Simulation summary

Task: estimate the r2SCAN meta-GGA result for the titanium palladium nitride Ti2PdN in R3m, rhombohedral.
Answer: real part of the dielectric function at 633 nm -2.6 and imaginary part of the dielectric function at 633 nm 24

Q: What does r2SCAN meta-GGA give for CaPtAs2 in P2/m?
A: The ΔE_f is -0.90 eV atom⁻¹.

Q: What does r2SCAN+rVV10 give for Cs2CdCl3F in Immm, orthorhombic?
A: The principal EFG component V_zz at the F site is 9.83 ×10²¹ V/m² and the asymmetry parameter η of the F EFG tensor is 0.07.

Q: What does r2SCAN+rVV10 give for CuSbTe in Pnma, orthorhombic?
A: The C44 is 29.9 GPa, the C55 is 33.7 GPa and the C66 is 13.9 GPa.

Q: What does r2SCAN meta-GGA give for the Hf-Ir-Cu compound HfIrCu in Cmcm, orthorhombic?
A: The real part of the dielectric function at 633 nm is -2.5 and the imaginary part of the dielectric function at 633 nm is 20.

Q: What does r2SCAN meta-GGA give for Na6O(AsO4)I in F-43m, cubic?
A: The principal EFG component V_zz at the Na site is 2.33 ×10²¹ V/m², the asymmetry parameter η of the Na EFG tensor is 0.33, the Na quadrupolar coupling constant C_Q (absolute value) is 5.87 MHz, the highest ν_NQR(Na) is 2.99 MHz, the principal EFG component V_zz at the As site is 0.00 ×10²¹ V/m² and the principal EFG component V_zz at the I site is 0.00 ×10²¹ V/m².

Q: What does r2SCAN meta-GGA give for the Sr-Pd-Sn compound SrPd4Sn4 in I4/m, tetragonal?
A: The atomic volume is 23.7 Å³ per atom.

Q: What does r2SCAN meta-GGA give for the copper tin sulfide Cu3SnS4 in I-42m, tetragonal?
A: The shear elastic modulus is 29.5 GPa, the tensile modulus is 78.9 GPa, the Poisson's coefficient ν is 0.34, the ρ is 4.73 g/cm^3, the K is 80.8 GPa and the universal anisotropy index A^U is 1.0.
In the lab, Cu3SnS4 (I-42m) shows a density of 4.56 g/cm³ (kuramite, calculated from cell, X-ray).

Q: What does r2SCAN meta-GGA give for the Sc-Pt-In-Ga compound Sc2Pt2In3Ga in Cm, monoclinic?
A: The product of resistivity and electron mean free path along the least favourable axis is 29.0 ×10⁻¹⁶ Ω m².

Task: estimate the r2SCAN meta-GGA result for β-La2WO6.
Answer: La 5d electron count per atom (filled states) 1.1, occupied La 5d band centre relative to the VBM -2.44 eV, La 4f electron count per atom (filled states) 0.2, occupied La 4f band centre relative to the VBM -1.38 eV, W 5d electron count per atom (filled states) 3.0 and occupied W 5d band centre relative to the VBM -4.06 eV

Task: estimate the r2SCAN meta-GGA result for the lithium osmium oxide LiOsO4 in P2/c, monoclinic.
Answer: R at λ = 450 nm 28 %, R at λ = 550 nm 20 %, R at λ = 633 nm 13 % and R at λ = 650 nm 11 %

Q: What does HSE06 hybrid DFT give for the lanthanum yttrium oxide LaY7O12 in I212121, orthorhombic?
A: The calculated minimum direct band gap is 5.45 eV and the calculated band gap with SOC is 5.30 eV.

Q: What does r2SCAN meta-GGA give for Ti3MoRh in Cmcm?
A: The principal EFG component V_zz at the Mo site is -1.58 ×10²¹ V/m², the asymmetry parameter η of the Mo EFG tensor is 0.64, the Mo quadrupolar coupling constant C_Q (absolute value) is 0.838 MHz, the highest ν_NQR(Mo) is 0.235 MHz, the principal EFG component V_zz at the Rh site is 1.13 ×10²¹ V/m² and the asymmetry parameter η of the Rh EFG tensor is 0.60.

Q: What does r2SCAN meta-GGA give for Ti3NbGe2C2 in P3m1, trigonal?
A: The absorption cross section per unit volume of a small sphere in water from 400 to 700 nm is 13 μm²/μm³ and the absorption cross section per unit volume of a small sphere in water from 700 to 1350 nm is 6.2 μm²/μm³.

Q: What does r2SCAN meta-GGA give for the Ba-Ag-Zn compound Ba2AgZn2 in C2/m, monoclinic?
A: The Ba 5p electron count per atom (filled states) is 6.0, the E_F-referenced center of mass of the occupied Ba 5p partial DOS is -14.23 eV, the Ag 4d electron count per atom (filled states) is 9.9, the E_F-referenced center of mass of the occupied Ag 4d partial DOS is -5.06 eV, the Zn 3d electron count per atom (filled states) is 10 and the E_F-referenced center of mass of the occupied Zn 3d partial DOS is -7.44 eV.

Q: What does r2SCAN meta-GGA give for Ag2Au5Zn in I4/mmm?
A: The Bader partial charge averaged over Ag sites is 0.20 e, the Bader partial charge averaged over Au sites is -0.22 e and the Bader partial charge averaged over Zn sites is 0.71 e.

Task: estimate the HSE06 hybrid DFT result for the Sr-Y-Ag-Sn compound SrYAgSn in F-43m, cubic.
Answer: calculated electronic band gap 0.00 eV

Task: estimate the r2SCAN meta-GGA result for NaTbSi2O6 in P-1, triclinic (remark: 4f levels left out).
Answer: calculated minimum direct band gap 4.97 eV

Task: estimate the r2SCAN with spin–orbit coupling result for GeAsP in P21, monoclinic.
Answer: electronic band gap at the r2SCAN+SOC level 1.09 eV

Task: estimate the r2SCAN meta-GGA result for SrTaAsO6 in P312.
Answer: C11 259 GPa, C12 128 GPa, C13 56.9 GPa, C33 119 GPa, C44 42.1 GPa and C15 19.4 GPa

Q: What does r2SCAN meta-GGA give for the scandium magnesium carbide Sc6Mg2C in Fm-3m, cubic?
A: The on-site magnetic moment m_Sc is 0.04 μ_B.

Task: estimate the r2SCAN meta-GGA result for the Cu-Au-Zn compound CuAu6Zn in P4/mmm, tetragonal.
Answer: Fermi-level DOS including spin-orbit effects 0.30 per eV per atom

Q: What does r2SCAN+rVV10 give for MnAl2Te4 in I-42m?
A: The net spin moment is 0.00 μB/atom.

Q: What does r2SCAN+U shifted to the HSE06 gap give for Ca2Mn(BO3)2 in P-1, triclinic?
A: The n(589 nm) at 45° from c is 1.75, the refractive index at 589 nm for light polarized at 15° to b is 1.80 and the index of refraction at 589 nm along a principal axis tilted 22° from a is 1.81.

Q: What does r2SCAN meta-GGA give for the Hf-Pd-Al compound Hf4PdAl in I422, tetragonal (remark: metallic, and in good metals electrons carry most of the heat)?
A: The ratio of bulk modulus to shear modulus is 5.21, the longitudinal speed of sound is 3.69 km/s, the shear sound velocity is 1.44 km/s, the mean sound velocity v_m is 1.63 km/s, the T_D is 180 K and the κ_ph,min is 0.50 W m⁻¹ K⁻¹.

Task: estimate the r2SCAN meta-GGA result for the Hf-Zr-Au compound HfZr2Au in P4/mmm, tetragonal.
Answer: ΔE_f -0.33 eV atom⁻¹

Task: estimate the r2SCAN meta-GGA result for BaZn2In9 in P6/mmm.
Answer: Ba 5p electron count per atom (filled states) 6.0, E_F-referenced center of mass of the occupied Ba 5p partial DOS -14.71 eV, Zn 3d electron count per atom (filled states) 9.9, E_F-referenced center of mass of the occupied Zn 3d partial DOS -8.01 eV, In 5s electron count per atom (filled states) 1.3 and E_F-referenced center of mass of the occupied In 5s partial DOS -4.95 eV

Q: What does r2SCAN shifted to the HSE06 gap give for LiPO3 in P21/c, monoclinic?
A: The zero-frequency electronic refractive index is 1.53, the high-frequency dielectric constant ε_∞ is 2.34, the index of refraction n for 589 nm light is 1.54, the birefringence Δn at long wavelengths is 0.028, the birefringence at 589 nm is 0.029 and the V-number is 85.

Q: What does r2SCAN+rVV10 shifted to the HSE06 gap give for Pb2ZnO2I2 in C2/m?
A: The refractive index at 589 nm for light polarized nearly perpendicular to the ab plane is 2.49, the n (E ∥ b, λ = 589 nm) is 2.59 and the index of refraction at 589 nm along a principal axis tilted 8° from a is 2.78.

Task: estimate the r2SCAN+U result for NiTiTeO6 in P-31c, trigonal.
Answer: ratio of bulk modulus to shear modulus 2.09, longitudinal speed of sound 6.64 km/s, shear sound velocity 3.59 km/s, mean sound velocity v_m 4.01 km/s, T_D 537 K and κ_ph,min 1.6 W m⁻¹ K⁻¹

Q: What does r2SCAN meta-GGA give for MgGa2S4 in C2/c?
A: The electron band mass is 0.30 m0.

Q: What does r2SCAN+rVV10 give for C3H3CuN2 in P21/c, monoclinic?
A: The atomic volume is 12.3 Å³ per atom.
Experimentally, C3H3CuN2 (P21/c) has a volume of 13.32 Å³/atom (120 K, diffraction).